ordered Ga0.5In0.5S (space group R3m, rhombohedral) was studied in MACE-MPA-0 (machine-learned potential), where its energy of formation equals -0.44 eV/atom.
Within HSE06, ordered ZnS0.6Se0.2Te0.2 (space group Imm2, orthorhombic) (remark: without LO-TO splitting) is found to have a top optical phonon of 316 cm-1.
When VSe (P63/mmc) is measured, the volume is 16.59 Å³/atom (diffraction). Within PET-OMat-S (machine-learned potential), VSe (space group P-6m2) is found to have a volume of 16.0 Å³/atom.
Within r2SCAN, MnK2F2Cl4 (space group I4/mmm, tetragonal) is found to have a mean electron mass of 1.08 m_e.
In the lab, unstrained NiPtSi (P-62m) shows a resistivity of 273 μΩ cm (polycrystal, 300 K, four-probe). Within r2SCAN, NiPtSi (space group P3m1, trigonal) (+2.4% axial strain in the [1-100] direction) is found to have a phonon-limited resistivity at 300 K of 10.9 μΩ cm.
Within PBE0, ScLuNa2SeS3 (space group Pm, monoclinic) is found to have a computed smallest direct gap of 3.416 eV.
V2CO (space group I41/amd, tetragonal) (in the unit cell of Ti2CO) was studied in HSE06, where its density of states within about 0.2 eV of the Fermi level equals 0.621 states/eV per atom.
Within MACE-MPA-0 (machine-learned potential), CsNCO (space group R3m, rhombohedral) is found to have a lowest optical phonon at the zone centre (negative if imaginary) of 86.82 cm⁻¹.
ordered Cs2.5Rb0.5Au2I (space group C2/m, monoclinic) was studied in HSE06, where its energy of formation equals -0.74 eV/atom.
Within PBEsol, Zn2SnCdTe4 (space group C2/m, monoclinic) is found to have a density of states within about 0.2 eV of the Fermi level of 0.169 states/eV per atom, a shear modulus (Hill average) of 27.55 GPa, a Young's modulus (Hill average) of 71.35 GPa, a Poisson's ratio (Hill average) of 0.295, a longitudinal speed of sound in a polycrystal of 3.654 km/s and a transverse speed of sound in a polycrystal of 1.971 km/s.
In3AlP2As2 (space group Amm2) (+1% uniaxial strain along [001]) was studied in r2SCAN+D3(BJ), where its computed smallest direct gap equals 1.039 eV.
Within PET-OMAD-S (machine-learned potential), Lu3SeS2 (space group P-3m1, trigonal) is found to have a lowest optical phonon at the zone centre (negative if imaginary) of 64.39 cm⁻¹.
Within HSE06, CuPtNb (space group P-6m2, hexagonal) is found to have an energy of formation of -0.44 eV/atom.
Within PET-OMAD-S (machine-learned potential), In3BP2Sb2 (space group Cm, monoclinic) is found to have a bulk modulus of 58 GPa.
YNiZnSi2 (space group I-4m2) was studied in r2SCAN (remark: without LO-TO splitting), where its top optical phonon equals 446 cm-1.
In the lab, unstrained TiPt (Pm-3m) shows a volume of 16.26 Å³/atom (diffraction). Within SCAN+rVV10, B19 TiPt (space group Pmma) (-2% biaxial strain in the (001) plane) is found to have a volume of 14.6 Å³/atom.
Within r2SCAN, InPdCa2 (space group P4/mmm, tetragonal) is found to have a volume of 24.8 Å³/atom.
RuNi2Co (space group I4/mmm, tetragonal) was studied in r2SCAN, where its volume equals 11.1 Å³/atom.
Within PBEsol+D3(BJ), HgAlAsSe (space group R3m) is found to have a bulk modulus of 67 GPa.
nickel diantimonide (NiSb2) (space group Fm-3m, cubic) was studied in optB88-vdW, where its density of states within about 0.2 eV of the Fermi level equals 0.378 states/eV per atom, its mean Fermi velocity equals 5.792 10⁵ m/s, its shear modulus (Hill average) equals 16.59 GPa, its Young's modulus (Hill average) equals 46.70 GPa, its elastic constant C11 equals 149.7 GPa and its elastic constant C12 equals 51.09 GPa.
NaCO3 (space group R-3c, rhombohedral) was studied in PBEsol (remark: without LO-TO splitting), where its top optical phonon equals 1441 cm-1.
Within PBEsol, CdPb2S2Se (space group P-3m1, trigonal) is found to have an energy of formation of -0.53 eV/atom.
HfTiGe2 (space group P2/m) was studied in GAM, where its volume equals 16.8 Å³/atom.
Within WC, La2MgN2 (space group I4/mmm, tetragonal) is found to have a density of states within about 0.2 eV of the Fermi level of 0.373 states/eV per atom.
Within HSE06, Y4AsBiSb2 (space group Cmmm, orthorhombic) is found to have a computed band gap of 0.00 eV.
AuAgBr6 (space group P312) was studied in LDA, where its elastic constant C44 equals 10.56 GPa, its Poisson's ratio (Hill average) equals 0.413, its longitudinal speed of sound in a polycrystal equals 3.024 km/s, its transverse speed of sound in a polycrystal equals 1.163 km/s and its elastic Debye temperature equals 133.7 K.
Within optB86b-vdW, Si6Sn2CGe3 (space group Fmm2, orthorhombic) (remark: doubtful: it includes the strain energy of another functional's geometry) is found to have an energy of formation of 0.27 eV/atom.
Within LDA, calcium peroxide (CaO2) (space group Cmcm, orthorhombic) (remark: doubtful: it relaxed to a cell whose proportions differ from the given one's by over 8%) is found to have a lowest optical phonon at the zone centre (negative if imaginary) of -40.55 cm⁻¹.
Within PBEsol, AlIr2MnY (space group I-4m2, tetragonal) (remark: not the ground state) is found to have a lowest optical phonon at the zone centre (negative if imaginary) of 99.52 cm⁻¹.
Rb6OTe2 (space group Fm-3m, cubic) was studied in r2SCAN, where its mean electronic relative permittivity equals 3.855, its long-wavelength refractive index (mean over directions) equals 1.963 and its birefringence (extraordinary less ordinary index) equals 0.000.
Within GFN1-xTB (tight binding), Mo2WS2Se4 (space group Cm, monoclinic) (+1.2% axial strain in the [010] direction) is found to have a computed band gap of 1.18 eV.
Within PET-OMAD-S (machine-learned potential), ordered Sn0.5Ge0.25Si0.25 (space group R3m, rhombohedral) (biaxially strained by -3% in the (0001) plane) is found to have a volume of 26.6 Å³/atom.